Simulation summary

1. InTe (Fm-3m), at 1.5 GPa: GGA-PBEsol calculated band gap 0.00 eV; vs lab value: InTe (I4/mcm) at ambient pressure: band gap = 0.22 eV (polycrystal, optical absorption)
2. rocksalt strontium oxide: r²SCAN+D3(BJ) calculated band gap 3.74 eV; vs lab value: band gap = 5.8 eV
3. PtAl (#221), at the lattice parameters of ScPt: r²SCAN calculated band gap 0.00 eV; vs lab value: unstrained PtAl (P213): band gap = 0 eV (a metal, no gap)
4. wurtzite aluminum nitride (#186), +1.5% equibiaxial strain in (0001): HSE06@PBE calculated band gap 5.20 eV; vs lab value: unstrained AlN (P63mc): band gap = 5.9 eV
5. B1 sodium chloride: HSE06@PBE calculated band gap 6.50 eV; vs lab value: band gap = 8.75 eV
6. zinc-blende CdSe (F-43m), -0.5% biaxial strain in the (001) plane: GGA-PBEsol calculated band gap 0.47 eV; vs lab value: unstrained CdSe (zinc blende, F-43m): band gap = 1.71 eV
7. ω-hafnium: LDA calculated band gap 0.00 eV; vs lab value: Hf (phase not stated): band gap = 0 eV (a metal, no gap)
8. GaAl2BN4 (I-42m): HSE06@PBE calculated band gap 4.35 eV
9. α-alane (aluminum hydride), 3 GPa: mBJ calculated band gap 4.35 eV; vs lab value: AlH3 (R-3c) at ambient pressure: optical gap = 3.72 eV (powder, UV-vis diffuse reflectance absorption edge)
10. rock-salt SrTe (Fm-3m), +2.4% biaxial strain in the (111) plane: GW (G0W0@PBE) calculated band gap 2.75 eV; vs lab value: unstrained SrTe (Fm-3m): smallest direct gap = 3.6 eV (optical spectroscopy)
11. B4As3N (P-43m): GGA-PBE calculated band gap 0.18 eV
12. tetragonal barium peroxide (#139), shear strain of +1.5% between the [110] and [001] directions: HSE06@PBE calculated band gap 3.95 eV